Simulation summary

## BiTe (P6_3/mmc)
r2SCAN meta-GGA results
mean atomic volume: 41.4 Å³/atom
lab value: BiTe (P-3m1): volume 33.94 Å³/atom (diffraction)

## GaBN2 (R3m)
HSE06 hybrid DFT results
theoretical energy gap: 4.15 eV